{"compound": "WMo2Si6", "space_group": "C222", "method": "DFT-PBEsol", "remark": "without LO-TO splitting", "maximum zone-center phonon frequency (no LO-TO splitting) [1/cm]": 421}
{"compound": "HfZr2TiSe8", "space_group": "P2/m", "system": "sheet, 1 layer", "method": "DFT (LDA)", "calculated minimum direct energy gap [eV]": 0.175}
{"compound": "Mo2SSe2Te", "space_group": "P3m1", "system": "substitutional vanadium on the Mo site (next to 3 S and 3 Se), 8.33% V-doped", "method": "PBE+D3(BJ)", "cell length a [angstrom]": 3.300, "unit-cell edge length c [angstrom]": 25.33, "avg. dopant–NN distance (6 neighbors) [angstrom]": 2.429, "relative change in volume per atom [%]": -0.598}
{"compound": "GeSb2Te4", "space_group": "R-3m", "system": "Ga_Ge, on 1 of 4 sublattice sites", "method": "DFT-PBEsol", "N(E) within ~0.4 eV of EF [states/eV per atom]": 0.473}
{"compound": "AgCdSb3", "space_group": "I4mm", "system": "sheet, 1 layer", "method": "r2SCAN+SOC", "remark": "doubtful: it includes the strain energy of another functional's geometry", "ΔHf [eV/atom]": 0.2}
{"compound": "WS2", "space_group": "P63/mmc", "system": "sheet, 3 layers", "experiment": "WS2 (R3m): ionisation energy 5.74 eV (film, 1 layer)", "method": "optB88-vdW", "E_vac − E_VBM [eV]": 5.4}
{"compound": "VHf2NbC4", "space_group": "Pmmm", "system": "N substituting for C (next to 4 Hf and 2 V), 6.25% N", "method": "DFT-r2SCAN", "N(E) within ~0.4 eV of EF [states/eV per atom]": 0.326}
{"compound": "AlNbO4", "space_group": "Cmmm", "method": "HSE06@PBE", "calculated electronic band gap [eV]": 3.4}
{"compound": "Sn4SiGe3O16", "space_group": "Immm", "method": "RPBE", "remark": "doubtful: it includes the strain energy of another functional's geometry", "ΔHf [eV/atom]": -1.5}
{"compound": "Li2AgP", "space_group": "P6_3/mmc", "method": "DFT-PBEsol", "N(E) within ~0.2 eV of EF [states/eV per atom]": 0.077}
{"compound": "In8Te3Se3S2", "space_group": "P3m1", "system": "Si_In (site 4 of 8), 4.17% Si-doped", "method": "DFT (LDA)", "remark": "doubtful", "total spin moment per cell [μ_B]": 0.000, "largest single-site spin moment (m_max) [μ_B]": 0.000}
{"compound": "TiMoN", "space_group": "P3m1", "method": "DFT-PBEsol", "min. optical phonon freq. at Γ (imag. as negative) [1/cm]": 197.3}
{"compound": "NiFe", "space_group": "Pmmn", "system": "(100) surface, 3.8 Å thin film", "method": "DFT-PBEsol", "vacuum work function [eV]": 4.4}
{"compound": "RuCoGaAl", "space_group": "P4mm", "method": "SevenNet-0 (machine-learned potential)", "ΔHf [eV/atom]": -0.5}
{"compound": "SnSiGe2", "space_group": "I-42d", "system": "(110) surface, 6.2 Å thick hydrogen-passivated film", "method": "DFT-PBEsol", "calculated electronic band gap [eV]": 1.3}
{"compound": "anatase-type ZrO2", "space_group": "I41/amd", "system": "(110) surface, 8.5 Å film", "experiment": "ZrO2 (phase not stated): electron affinity 2.07 eV", "method": "HSE06@PBE", "CBM depth below vacuum [eV]": 1.9}
{"compound": "CuCoAl2", "space_group": "P4/mmm", "system": "Cu_Al×, 32-atom supercell, referenced to the pure elements", "method": "DFT-PBE", "remark": "doubtful: it includes the strain energy of another functional's geometry", "formation enthalpy [eV]": 0.7}
{"compound": "NbMoSe3Te", "space_group": "P3m1", "system": "Mo_Nb×, calculated in a cell of 24 atoms", "method": "r2SCAN+rVV10", "average outward displacement of the defect's nearest neighbors [angstrom]": -0.047, "maximum host-atom displacement Δr_max [angstrom]": 0.106}
{"compound": "GaAl3O6", "space_group": "R-3", "system": "Pb_Ga, on 1 of 4 sublattice sites", "experiment": "GaAl3O6 (alloy, R-3c): band gap 7.88 eV (film, XPS energy-loss onset)", "method": "PBE+D3", "calculated widest DOS gap near the Fermi level EF [eV]": 2.003, "calculated HOMO-LUMO energy gap ΔEHL [eV]": 0.000}
{"compound": "Lu4NiCd", "space_group": "F-43m", "system": "neutral Lu vacancy (next to 2 Ni), 24-atom cell, from the pure elements", "method": "DFT-PBE", "remark": "doubtful: it includes the strain energy of another functional's geometry", "formation enthalpy [eV]": 2.5}
{"compound": "HfZr2Ti3N6", "space_group": "C2/m", "method": "DFT-r2SCAN", "min. internuclear distance [angstrom]": 2.181}
{"compound": "Bi2Te2S", "system": "V_Te× in a sheet, calculated in a cell of 35 atoms", "method": "HSEsol", "CBM depth below vacuum [eV]": 4.4}
{"compound": "W2MoS3Se3", "system": "P_Se (site 3 of 3) in a sheet, 11.1% P-doped", "method": "DFT-HSE06", "remark": "doubtful", "total spin moment per cell [μ_B]": 1}
{"compound": "Ga8P7Sb", "space_group": "Cm", "method": "DFT (LDA)", "calculated electronic band gap [eV]": 0.2}